Q: What does PBEsol give for ScBi2FeO6 [R3] (-1.5% [0001] uniaxial strain) (remark: not the ground state)?
A: The lattice constant a is 5.656 Å, the lattice constant c is 13.86 Å, the density is 7.978 g/cm³, the mean distance to the nearest neighbour is 2.057 Å, the shortest distance from Fe to its first shell of neighbours is 1.953 Å and the longest distance from Fe to its first shell of neighbours is 2.132 Å.

Task: estimate the PET-OMat-S (machine-learned potential) result for Mn6GaAgN2 [Fm-3m].
Answer: bulk modulus 75 GPa

Task: estimate the PBE+D3(BJ) result for ordered W0.75Mo0.25S2 [Pmm2] (+1.6% (010) biaxial strain).
Answer: volume 17.9 Å³/atom

Task: estimate the PET-OMat-S (machine-learned potential) result for rhombohedral MoB2.
Answer: formation energy -0.44 eV/atom
As measured, MoB2 (hexagonal, P6/mmm) has a formation enthalpy of -96.2 kJ/mol (298 K).

Task: estimate the PBEsol result for MgCu2SnS4 [I-4] (+0.75% uniaxial strain along [001]).
Answer: hole mass (harmonic mean over directions) 0.250 m_e, energy relative to the unstrained cell 0.135 meV/atom and uniaxial stress, positive in tension 0.332 GPa

Task: estimate the PBE result for Ag2CeAs2 [P-3m1] (-0.5% biaxial strain in the (10-10) plane).
Answer: calculated band gap 0.39 eV

Task: estimate the PBEsol result for c-Si.
Answer: bulk modulus 94 GPa
In experiments on it, the bulk modulus is 99 GPa (experimental reference value).

Q: What does HSE06@PBE give for an isolated sheet of BiSb3Se2Te4 (+1% uniaxial strain along the shortest lattice vector)?
A: The ionization potential is 5.20 eV.

Q: What does PET-MAD-S 1.6 (machine-learned potential) give for PbSnF2Cl2 [P4mm]?
A: The volume is 20.0 Å³/atom.

Task: estimate the PET-OMat-S (machine-learned potential) result for Mn2STe [R-3m].
Answer: elastic constant C44 38.77 GPa, Poisson's ratio (Hill average) 0.228, longitudinal speed of sound in a polycrystal 4.045 km/s, transverse speed of sound in a polycrystal 2.401 km/s and elastic Debye temperature 296.2 K

Q: What does PBE0 give for Au2In2SeS3 [C2]?
A: The calculated smallest direct gap is 3.049 eV.

Q: What does PBEsol give for ordered In0.5Ga0.5As [P3m1] (+0.75% (11-20) biaxial strain)?
A: The lowest optical phonon at the zone centre (negative if imaginary) is 44.70 cm⁻¹.

Task: estimate the r2SCAN result for InCu7O4 [C2/m] (+0.75% (001) biaxial strain).
Answer: energy relative to the unstrained cell 0.191 meV/atom and mean in-plane stress, positive in tension 0.282 GPa

Task: estimate the PBE result for beta1-NiZn.
Answer: volume 12.1 Å³/atom
As measured, NiZn (P4/mmm) has a volume of 12.19 Å³/atom (diffraction).

Task: estimate the PBEsol+U result for ordered Ba0.5Ca0.5ZrO3 [Fm-3m].
Answer: Poisson's ratio (Hill average) 0.261, longitudinal speed of sound in a polycrystal 7.371 km/s, transverse speed of sound in a polycrystal 4.190 km/s and elastic Debye temperature 572.6 K

Q: What does PBE+U give for Na2SnCr3O8 [P63mc]?
A: The calculated gap between filled and empty bands at the mesh's k-points, which can be wider than the band gap (0 if under 0.1 eV) is 0.18 eV.